Simulation summary

In experiments on unstrained BaTiO3 (P4mm), the volume is 12.81 Å³/atom (298 K, diffraction). SOGGA predicts that tetragonal BaTiO3 in P4mm (-0.8% biaxial strain in the (110) plane) has a volume of 12.4 Å³ per atom.